Computed values

Calculations on TiNbWAl (I4/mmm) with PBEsol yield a V/N of 16.2 Å3/atom.

Calculations on n = 2 Ruddlesden–Popper Sr3Ti2O7 (-0.8% (001) biaxial strain) with MACE-MPA-0 (machine-learned potential) yield a V/N of 13.1 Å3/atom. Experiment gives unstrained Sr3Ti2O7 (I4/mmm) a volume of 12.92 Å³/atom (diffraction).

With HSE06, we obtain for MgZn3Te3Se (Amm2, no. 38) a V/N of 28.6 Å3/atom.

With MACE-MPA-0 (machine-learned potential), we obtain for MgHg3ZnTe5 (R3m, no. 160) (-2.4% [11-20] uniaxial strain) a V/N of 34.8 Å3/atom.

With PET-OMAD-S (machine-learned potential), we obtain for InAl2P3 (I-4m2, no. 119) (at 2 GPa) a V/N of 21.4 Å3/atom.

With PBEsol+D3, we obtain for Li4BaN2 (I41/amd, no. 141) a V/N of 14.5 Å3/atom.

With SevenNet-l3i5 (machine-learned potential), we obtain for gamma-TiCu (P4/nmm) (+1.5% biaxial strain in the (110) plane) a V/N of 14.6 Å3/atom. Experimentally, unstrained TiCu (P4/nmm) has a volume of 14.22 Å³/atom (diffraction).

With PBEsol, we obtain for TiGaB (P-6m2, no. 187) (+0.5% (0001) biaxial strain) a V/N of 12.0 Å3/atom.

With vdW-DF3-opt1, we obtain for Au3Cu (P63/mmc, no. 194) a V/N of 15.9 Å3/atom. Experiment gives Au3Cu (Pm-3m) a volume of 17.07 Å³/atom (diffraction).

With mBEEF, we obtain for Ca2ZnPtN (P4/mmm) a V/N of 18.6 Å3/atom.

Calculations on V3Re (P4/mmm, no. 123) with PBEsol yield a V/N of 13.2 Å3/atom.

With r2SCAN, we obtain for chalcopyrite MgSiP2 (I-42d) (+2% uniaxial strain along [100]) a V/N of 20.9 Å3/atom. As measured, unstrained MgSiP2 (I-42d) has a volume of 20.65 Å³/atom (diffraction).

With MACE-MPA-0 (machine-learned potential), we obtain for SiCN2 (Pmn21, no. 31) (+3% (001) biaxial strain) a V/N of 9.8 Å3/atom.

With r2SCAN+D3(BJ), we obtain for MAX-phase Ti2AlN a V/N of 12.9 Å3/atom.

With PBEsol, we obtain for La2Co3Ge (R-3m, no. 166) a V/N of 16.3 Å3/atom.

With BEEF-vdW, we obtain for stannite CZGSe a V/N of 23.2 Å3/atom. In experiments on it, the volume is 21.73 Å³/atom (diffraction).

With r2SCAN+D3(BJ), we obtain for Sn3S2Se2Te2 (P3m1) a V/N of 27.1 Å3/atom.

Calculations on calcium bismuthide (P-3m1, no. 164) with PET-MAD-S 1.6 (machine-learned potential) (remark: doubtful: it relaxed to a cell whose proportions differ from the given one's by over 8%) yield a V/N of 36.0 Å3/atom.

Calculations on Sc2MgO4 (R3m, no. 160) with r2SCAN+D3(BJ)-ATM yield a V/N of 12.1 Å3/atom.

With PET-MAD-S 1.6 (machine-learned potential), we obtain for Hf5Pt3 (P-4m2, no. 115) (+3% [001] uniaxial strain) a V/N of 18.7 Å3/atom.

With HSE06, we obtain for Zn2SiGePAs3 (P1, no. 1) a V/N of 21.5 Å3/atom.

With PET-OMat-S (machine-learned potential), we obtain for Cd2MgS2Te (P3m1) a V/N of 28.4 Å3/atom.

With PBEsol, we obtain for CuGeAsSe (R3m, no. 160) a V/N of 21.4 Å3/atom.

With TPSS, we obtain for Ti3AlC (Pm-3m, no. 221) (-1.2% (001) biaxial strain) a V/N of 14.2 Å3/atom.